Computed values

compound	symmetry	case	expt.	functional	remark	result
orthorhombic AuAgLi3H5	Imm2	-	-	HSE06	-	computed E_gap 1.3 eV
rutile SnO2	P42/mnm	-	a = 4.718, c = 3.161 Å (cassiterite), density 6.992 g/cm³ (cassiterite, 299 K, X-ray diffraction)	r²SCAN	-	unit-cell parameter a 4.760 Å; unit-cell edge length c 3.201 Å; theoretical density 6.902 g/cc; average nearest-neighbor distance 2.059 Å; minimum first-shell coordination distance d_min of Sn 2.059 Å; longest Sn–neighbour distance in the first coordination sphere 2.066 Å
Ga4PAs3	Amm2	-1.5% biaxial strain in the (001) plane	-	PET-OMat-S (machine-learned potential)	without LO-TO splitting	maximum zone-center phonon frequency (no LO-TO splitting) 330 cm⁻¹
TaVSe5	Pm	-	-	PBE	-	theoretical density 4.339 g/cc; average nearest-neighbor distance 2.314 Å; unit-cell parameter a 7.265 Å; lattice parameter b 3.917 Å; unit-cell edge length c 9.050 Å; β angle of the conventional unit cell 111.4 deg
monoclinic ScYSi2O7	C2	-	-	HSE06	-	computed E_gap 6.6 eV
monoclinic Pt2NbSe4Te2	C2/m	-	-	PBEsol	-	density of states N(E) averaged over approximately E_F ± 0.2 eV 0.749 states/eV per atom
ordered W0.5Mo0.5Se2	-	nanosheet, strained -2% along both in-plane axes	-	SCAN	-	ionisation energy 5.3 eV
trigonal BAlAsSb	P3m1	P = 4 GPa	-	r²SCAN	-	density of states N(E) averaged over approximately E_F ± 0.4 eV 0.057 states/eV per atom
rhombohedral In3NO3	R-3m	-	-	PBE	doubtful: the gap is so narrow that the bands may be crossed or inverted	computed direct gap E_g,dir 0.083 eV
tetragonal PbHgTe2	P4/mmm	-	-	vdW-DF2	-	θ_D from the mean sound velocity 132.2 K
orthorhombic ordered Hf0.5Zr0.5O2	Cmmm	biaxial ε_∥ = +1.5%, (001) plane	Hf0.5Zr0.5O2 (alloy, Pca21): static permittivity 36 (10 nm film, 1 kHz, zero bias, oxygen-rich (10 s ozone dose), ferroelectric, small-signal capacitance)	PBE	-	static dielectric constant 38
PbSiC2	P3m1	-	-	PBE	without LO-TO splitting	maximum zone-center phonon frequency (no LO-TO splitting) 777 cm⁻¹
spinel CdY2S4	Fd-3m	biaxial ε_∥ = +1.5%, (001) plane	-	PBEsol	-	harmonic mean of the directional hole effective masses 0.536 mₑ; elastic strain energy 2.485 meV/atom; mean in-plane stress σ_∥ (positive = tensile) 1.080 GPa
GeTaCSn	P3m1	at 4 GPa	-	PBEsol	-	unit-cell parameter a 3.338 Å; unit-cell edge length c 22.68 Å; theoretical density 8.750 g/cc; average nearest-neighbor distance 2.273 Å; minimum first-shell coordination distance d_min of Ge 2.610 Å; longest Ge–neighbour distance in the first coordination sphere 3.338 Å
rhombohedral Ti3Cu2TeP6O24	R3	biaxial ε_∥ = -1.5%, (0001) plane	-	PBE0+D3(BJ)	-	computed E_gap 2.9 eV
hexagonal WZrN2	P-6m2	-	-	PBEsol	-	density of states N(E) averaged over approximately E_F ± 0.2 eV 0.389 states/eV per atom; mean magnitude of the group velocity on the Fermi surface 6.248 10⁵ m/s
cubic PdSe	F-43m	-	-	SCAN	doubtful: it includes the strain energy of another functional's geometry	total energy with respect to the P42/m structure 285.0 meV/atom
quartz (SiO2)	P3_221	-	formation enthalpy -911 kJ/mol (α quartz, 298.15 K)	revPBE	doubtful: it includes the strain energy of another functional's geometry	formation energy per atom -2.7 eV per atom
hexagonal FeBa3N3	P6_3/m	under biaxial strain of -4.5% in the (0001) plane, other dimensions fixed	-	PBEsol	-	density of states N(E) averaged over approximately E_F ± 0.4 eV 0.356 states/eV per atom; largest single-site spin moment (m_max) 1.382 μ_B; elastic strain energy 38.38 meV/atom; mean in-plane stress σ_∥ (positive = tensile) -7.528 GPa
monoclinic In6ZnSiN8	Pm	-	-	PBE	doubtful: the gap is so narrow that the bands may be crossed or inverted	computed direct gap E_g,dir 0.065 eV
berlinite (AlPO4)	P3_121	biaxial ε_∥ = -0.8%, (11-20) plane	-	r²SCAN	-	elastic strain energy 0.768 meV/atom; mean in-plane stress σ_∥ (positive = tensile) -0.706 GPa
wurtzite InP	P63mc	-	InP (P63mc): hole mass 0.81 m_e (nanostructure, along c, magneto-photoluminescence up to 29 T)	PBE+D3(BJ)	-	harmonic mean of the directional hole effective masses 0.155 mₑ
trigonal SnCdSb2	P3m1	-	-	PBE+rVV10L	-	average volume per atom 36 Å³ per atom
trigonal ZnCdMg2O4	P3m1	under biaxial strain of +3.6% in the (11-20) plane, other dimensions fixed	-	PBE	doubtful	relative permittivity ε_r (electronic contribution, averaged over directions) 4.563; isotropically averaged refractive index n(λ → ∞) 2.136